Calculated properties

Formula  Space group  System  Functional  Computed largest spacing between adjacent energy levels near the Fermi level [eV]  Computed HOMO-LUMO energy gap ΔEHL [eV]  experimental value
Mo₂S₃Se  P3m1  point defect F(S) (site 2 of 3), 1 in 12  PBE  0.255  0.000  Mo2S3Se (alloy, P63/mmc): optical gap = 1.79 eV (1 layer, photoluminescence)